Calculated properties

Calculations on Mo$_3$Cu (Cmmm) with PET-OMAD-S (machine-learned potential) (remark: without LO-TO splitting) yield a highest zone-center phonon of 264 cm-1.
Calculations on In$_2$AlBAs$_4$ (Amm2) (+1.5% biaxial strain in the (001) plane) with PBEsol (remark: without LO-TO splitting) yield a highest zone-center phonon of 520 cm-1.
Calculations on In$_2$Mg (I4/mcm) with HSEsol (remark: without LO-TO splitting) yield a highest zone-center phonon of 301 cm-1.
Calculations on Mg$_2$Mn$_2$Ti (I4/mmm) with PBEsol (remark: doubtful; without LO-TO splitting) yield a highest zone-center phonon of 286 cm-1.
Calculations on LaAs2O4Br (P4/mmm) with r2SCAN (remark: without LO-TO splitting) yield a highest zone-center phonon of 532 cm-1.
Calculations on LuNi$_2$Si$_2$ (I4/mmm) (+1% uniaxial strain along [100]) with PBEsol (remark: without LO-TO splitting) yield a highest zone-center phonon of 437 cm-1.
With r2SCAN, we obtain for Pb$_4$ZnS$_3$Se$_2$ (I4mm) (remark: without LO-TO splitting) a highest zone-center phonon of 263 cm-1.
With SevenNet-l3i5 (machine-learned potential), we obtain for HfVF$_6$ (Fm-3m) (remark: without LO-TO splitting) a highest zone-center phonon of 668 cm-1.
With PBEsol, we obtain for MgLa$_2$HfO$_6$ (R3) (remark: without LO-TO splitting) a highest zone-center phonon of 703 cm-1.
Calculations on CaPtMnSi$_2$ (I-4m2) with PET-OMat-S (machine-learned potential) (remark: without LO-TO splitting) yield a highest zone-center phonon of 376 cm-1.
Calculations on CrC$_2$ (P6$_4$22) with PBEsol (remark: without LO-TO splitting) yield a highest zone-center phonon of 734 cm-1.
Calculations on wolframite-type InVO$_4$ (P2/c) (-1.5% biaxial strain in the (001) plane) with PBEsol (remark: without LO-TO splitting) yield a highest zone-center phonon of 824 cm-1. In experiments on unstrained InVO4 (Cmcm), the highest zone-centre phonon is 918 cm⁻¹ (Raman).
Calculations on LaLiOSe (P4/nmm) with r2SCAN (remark: without LO-TO splitting) yield a highest zone-center phonon of 487 cm-1.
Calculations on YScRhNi (F-43m) with SevenNet-l3i5 (machine-learned potential) (remark: without LO-TO splitting) yield a highest zone-center phonon of 212 cm-1.
Calculations on Cu2MnSiSe4 (I-42m) (+1.6% biaxial strain in the (001) plane, other dimensions held) with HSE06 (remark: without LO-TO splitting) yield a highest zone-center phonon of 405 cm-1.
Calculations on Hg$_6$S$_2$SeTe$_3$ (P3m1) with Stillinger-Weber (force field) (remark: without LO-TO splitting) yield a highest zone-center phonon of 325 cm-1.